First-principles data

At the GGA-PBEsol level, LiCa2NiN2 (Pmmm, no. 47) shows a ρ_ph(300 K) along the most conductive axis of 1.04 μΩ cm, a resistivity anisotropy ρ_max/ρ_min of 147.52, a resistivity due to phonon scattering at 77 K, calculated with Ziman's formula of 0.22 μΩ cm, a phonon-limited (1/ρ)(dρ/dT) at T = 300 K of 0.47 % per K, a Drude relaxation time at 300 K of 149.0 fs and a ħω_p (PBEsol) of 3.29 eV. According to r²SCAN, CsCl-type NbRu has a density of 10.17 g/cm^3, a cohesive energy E_c of 6.58 eV/atom and a total density of states (TDOS) at E_F of 1.26 per eV per atom. At the a learned potential, Reuss's bound at 300 K, on a structure that the potential relaxed and DFT didn't level, Na2Pd3Ge5 (Ibam, no. 72) shows a bulk modulus in the Reuss approximation at 300 K computed with a machine-learned force field of 78.6 GPa. According to DD-r²SCANH with spin-orbit coupling, tetragonal CsAgCl2 has a calculated VBM–CBM gap of 5.43 eV. When CsAgCl2 (Cmcm) is measured, the band gap is 4.17 eV (powder, UV-vis absorption). According to r²SCAN, TbRhH2 (Fm-3m) has a density of 9.47 g/cm^3 and a total density of states (TDOS) at E_F of 0.528 per eV per atom. At the r²SCAN+rVV10 level, K2Au (I4/mmm, no. 139) shows a volume of 41.5 Å³/atom. At the r²SCAN level, LiTh2Ru3 (R-3m, no. 166) shows a magnetic moment of 0.00 Bohr magnetons per atom. According to r²SCAN, CuScOS (P4/nmm, no. 129) has a density of 4.79 g/cm^3, a decomposition energy ΔE_d (compound minus competing phases) of 82 meV/atom and a cohesive energy E_c of 5.52 eV/atom. At the r²SCAN+rVV10 level, TlCrSn2Se6 (C2/m, no. 12) shows an enthalpy of formation of -0.56 eV/atom. According to GGA-PBEsol, zirconium silicon selenide (P4/nmm, no. 129) (wavelength: 633, thickness: 10) has a chroma √(a*² + b*²) of 1, a solar absorptance of a flat surface of 51 %, a T_vis (10 nm film) of 26 % and a photon-energy span of the hyperbolic band of 0.00 eV. According to r²SCAN, CaMg2TeO6 (R3, no. 146) has an enthalpy of formation of -2.40 eV/atom. At the HSE level, RbBaInAs2 (C2/m, no. 12) shows an enthalpy of formation of -0.78 eV/atom. At the HSE level, PbBiHg2F7 (P1, no. 1) shows an enthalpy of formation of -1.98 eV/atom. According to HSE, zinc diphosphide (P43212, no. 96) has a calculated E_g^dir of 0.58 eV. When ZnP2 (black modification (type 2), P21/c) is measured, the band gap is 1.6 eV (single crystal, 2 K, from D exciton series, E perpendicular to c). According to r²SCAN, CaHI (P4/nmm) has an AMSET-calculated mobility at 300 K for a hole concentration of 10¹⁹ cm⁻³ of 24 cm² V⁻¹ s⁻¹. According to HSE, Al5AsO9 (P-3) has a calculated E_g^dir of 6.02 eV. At the HSE06+D3 level, lutetium oxysulfide (P-3m1, no. 164) shows a calculated VBM–CBM gap of 4.24 eV. Experiment gives it a band gap of 4.48 eV (powder, diffuse reflectance). At the HSE level, WFeSi (F-43m, no. 216) shows a calculated VBM–CBM gap of 0.59 eV. At the r²SCAN+rVV10 level, Na5CaSnSb (R3m, no. 160) shows a density of 3.05 g/cm^3 and a cohesive energy E_c of 2.25 eV/atom. At the r²SCAN+D4 level, AlAsCl8 (F-43m, no. 216) shows a density of 2.20 g/cm^3 and a decomposition energy ΔE_d (compound minus competing phases) of 24 meV/atom. At the r²SCAN level, Rh2PtIn (I4/mmm) shows a density of 13.81 g/cm^3, a decomposition energy ΔE_d (compound minus competing phases) of 71 meV/atom, a cohesive energy E_c of 5.00 eV/atom and a total density of states (TDOS) at E_F of 0.96 per eV per atom. According to r²SCAN, NbBeB (P-6m2) has a volume of 10.1 Å³/atom. According to GGA-PBEsol, cubic perovskite BaMoO3 (Pm-3m) has an enthalpy of formation of -2.52 eV/atom. Experimentally, it has a formation enthalpy of -289 kcal/mol (298 K). According to r²SCAN, La2CeO4Cl2 (I4/mmm, no. 139) has a magnetic moment of 0.00 Bohr magnetons per atom.